Calculated properties

Calculations on gold replacing silver in AgYCs2F6 (Fm-3m) (1 in every 4 substituted) with PBE yield a calculated widest gap near the Fermi level of 1.948 eV and a calculated gap between filled and empty levels of 1.948 eV.
With LDA, we obtain for neutral tin on the silicon site (site 6 of 9) in ordered Sn0.1Si0.9 (Cm) (30-atom supercell, Si-rich conditions) (remark: doubtful: it includes the strain energy of another functional's geometry) a formation energy of -0.47 eV.
With PBE0@PBE, we obtain for a neutral zirconium vacancy defect in ordered Hf0.5Zr0.5O2 (P-4m2) (24-atom supercell) a calculated widest gap near the Fermi level of 3.444 eV, a calculated gap between filled and empty levels of 2.266 eV, a net spin moment of the cell of 4 μB and a largest spin moment on one atom of 0.416 μB.
Calculations on the (100) surface of beta-Ga2O3 (C2/m) (11.9 Å film) with PBEsol yield a surface energy of 0.60 J/m2.
With PBE, we obtain for a neutral indium vacancy defect in InAlHgS2Se2 (C2) (35-atom simulation cell, with respect to the elemental phases) a formation energy of 3.31 eV.
In experiments on the (110) surface of GaP (F-43m), the ionisation energy is 6.01 eV ((110) face). Calculations on the (110) surface of zinc-blende GaP (F-43m) (9.7 Å film) with PBE+D3 yield an ionization energy of 5.17 eV.
With PBE, we obtain for Zn2PdAg (P2/m) a density of states within about 0.4 eV of the Fermi level of 0.283 states/eV per atom.
With r2SCAN, we obtain for Hf substituting for Ti in Ti2CS (P63/mmc) (1 in 16) a density of states within about 0.4 eV of the Fermi level of 0.303 states/eV per atom.
With PBE, we obtain for arsenic replacing sulfur in PbMgSSe (R3m) (1 in every 7 substituted) a lattice constant a of 4.046 Å, a lattice constant c of 20.25 Å, a mean distance from the doped site to its 3 nearest neighbours of 2.797 Å and a change in volume per atom of 0.282 %.
Calculations on a (010)-oriented FeCrTe2 surface (Imm2) (slab thickness = 5.7 Å) with LDA (remark: doubtful: it includes the strain energy of another functional's geometry) yield a surface energy of 1.09 J/m2.
With HSE03, we obtain for a (110)-oriented zinc-blende AlP surface (slab thickness = 9.7 Å) an ionization energy of 6.08 eV.
Calculations on a sheet of ZrAsBr (P3m1) (5 layers) with PBE+D3(BJ) (remark: doubtful) yield an ionization energy of 5.97 eV.
With PW91, we obtain for HfZr2Ti3N6 (P3m1) a density of states within about 0.4 eV of the Fermi level of 0.385 states/eV per atom.
Calculations on CoMo2 (I4/mcm) with PET-OMat-S (machine-learned potential) (remark: without LO-TO splitting) yield a highest zone-center phonon frequency of 341 cm-1.
With LDA, we obtain for Ir substituting for Ni in CoNiSi4 (R-3m) (1 in 4) a density of states within about 0.4 eV of the Fermi level of 0.233 states/eV per atom.
With PBE, we obtain for the (11-20) surface of MgZn3S3Se (R3m) (9.9 Å film) a mean distance to the nearest neighbour of 2.346 Å, a distance between the film's outermost nuclei of 8.419 Å and a shortest distance between two atoms of 2.261 Å.
With PBE, we obtain for elpasolite K2LiAlF6 (Fm-3m) a shear modulus (Hill average) of 22.61 GPa, a Young's modulus (Hill average) of 58.69 GPa, an elastic constant C11 of 60.72 GPa, an elastic constant C12 of 42.29 GPa, an elastic constant C44 of 40.56 GPa and a Poisson's ratio (Hill average) of 0.298.
Experiment gives InSe (phase not stated) a formation enthalpy of -28 kcal/mol, or -0.607 eV/atom (298 K). Calculations on monoclinic InSe with PBE+D3(BJ) yield a formation energy of -0.48 eV/atom.
In experiments on CaF2 (Fm-3m), the ionisation energy is 11.96 eV (printed as work function, counted from valence band top). With HSE06@PBE, we obtain for a (010)-oriented cotunnite-type CaF2 surface (slab thickness = 8.9 Å) an ionization energy of 9.49 eV.
Calculations on lead replacing antimony in Cu2Sb (P4/nmm) (1 in every 8 substituted) with LDA (remark: doubtful: it includes the strain energy of another functional's geometry) yield a substitution energy of 0.35 eV.
Calculations on a neutral carbon vacancy defect (site 2 of 4) in NbSi3C4 (R3m) (32-atom supercell) with rev-vdW-DF2 (remark: doubtful: the average over energy may be far from the value at the Fermi level itself, and can even change the other way) yield a density of states within about 0.4 eV of the Fermi level of 0.259 states/eV per atom.
As measured, Cd2P3I (C2/c) has a = 8.255, b = 9.304, c = 7.514 Å (on the paper's own axes). Calculations on Cd2P3I (C2/c) with PBEsol yield a lattice constant a of 8.216 Å, a lattice constant b of 9.259 Å, a lattice constant c of 7.476 Å, a density of 5.269 g/cm³, a mean distance to the nearest neighbour of 2.451 Å and a β of the conventional cell of 99.73 °.
Calculations on δ-Al3Ni2 with EAM (force field) yield a volume of 13.4 Å³/atom.
Calculations on Pb6SSe5 (C2/m) with GFN1-xTB (tight binding) yield a bulk modulus of 100 GPa.
Calculations on Sn6V4Nb2Y (C222) with PET-OMAD-S (machine-learned potential) yield a volume of 19.0 Å³/atom.
Calculations on a film with its surfaces parallel to the (110) planes of HgSe (~9 Å thick) with HSE06 yield a calculated smallest direct gap of 1.290 eV.
Calculations on Mg2CdCl6 (P-31m) with PBE+D3(BJ) yield a mean electron effective mass of 0.48 m_e.
Calculations on the (100) surface of SrCaTi2O6 (I-42m) (5.4 Å film) with PBEsol yield a mean distance to the nearest neighbour of 1.944 Å, a distance between the film's outermost nuclei of 4.530 Å and a shortest distance between two atoms of 1.766 Å.
Calculations on MoNbS3Se (P3m1) with r2SCAN+D3(BJ) yield a density of states within about 0.4 eV of the Fermi level of 0.348 states/eV per atom.
With PBEsol, we obtain for a (311)-oriented face-centered cubic Al surface (slab thickness = 10.9 Å) a mean distance to the nearest neighbour of 2.812 Å, a distance between the film's outermost nuclei of 9.698 Å and a shortest distance between two atoms of 2.791 Å.
In experiments on Te (P3121), the band gap is 0.34 eV (crystalline Te). With HSEsol, we obtain for t-Te a calculated smallest direct gap of 0.517 eV.
With rVV10, we obtain for a free-standing 2D crystal of GaTlSSe (remark: doubtful) an ionization energy of 5.43 eV.